Computed values

According to DFT-PBEsol, paraelectric LN in R-3c has a volume of 10.6 Å³/atom. When it is measured, the volume is 10.29 Å³/atom (diffraction).
At the DFT-PBEsol level, KMgScN2 in P-4m2 (+1.6% uniaxial strain along [001]) shows a volume of 19.1 Å³/atom.
According to PET-OMAD-S+D3(BJ) (machine-learned potential), LiSbO<sub>2</sub> in Pmma ((001) plane strained biaxially by +1%) (remark: doubtful: it relaxed to a cell whose proportions differ from the given one's by over 8%) has a volume of 12.1 Å³/atom.
At the SevenNet-0+D3(BJ) (machine-learned potential) level, LuAP in R3c shows a volume of 10.1 Å³/atom.
At the PET-OMat-S (machine-learned potential) level, FeMnGe<sub>2</sub> in P2<sub>1</sub> (+0.8% axial strain in the [100] direction) shows a volume of 13.2 Å³/atom.
According to MACE-MPA-0 (machine-learned potential), Nb3Mo3Co7 in R3m has a volume of 13.1 Å³/atom.
According to PET-OMat-S+D3(BJ) (machine-learned potential), CCoTS in Fmm2 has a volume of 19.0 Å³/atom. Experiment gives Cu2CoSnS4 (I-42m) a volume of 19.63 Å³/atom (diffraction).
At the rVV10 level, carbon in R-3m (+0.5% axial strain in the [11-20] direction) shows a volume of 9.1 Å³/atom. In experiments on unstrained C (Fd-3m), the volume is 5.67 Å³/atom (283 K, diffraction).
According to DFT-PBE, ordered Ba<sub>0.5</sub>Ca<sub>0.5</sub>Al<sub>3.5</sub>Ga<sub>0.5</sub> in P2 ((010) plane strained biaxially by +2%) has a volume of 23.1 Å³/atom.
At the SevenNet-l3i5 (machine-learned potential) level, ordered LiTa<sub>0.5</sub>Nb<sub>0.5</sub>O<sub>3</sub> in R-3 (+1.5% axial strain in the [1-100] direction) shows a volume of 11.1 Å³/atom.
At the PBEsol+U level, Zn<sub>5</sub>HgS<sub>6</sub> in P3m1 shows a volume of 19.4 Å³/atom.
At the MACE-MPA-0 (machine-learned potential) level, ordered Pt<sub>2</sub>Ge<sub>0.5</sub>Si<sub>0.5</sub> in C2/m (remark: doubtful) shows a volume of 16.2 Å³/atom.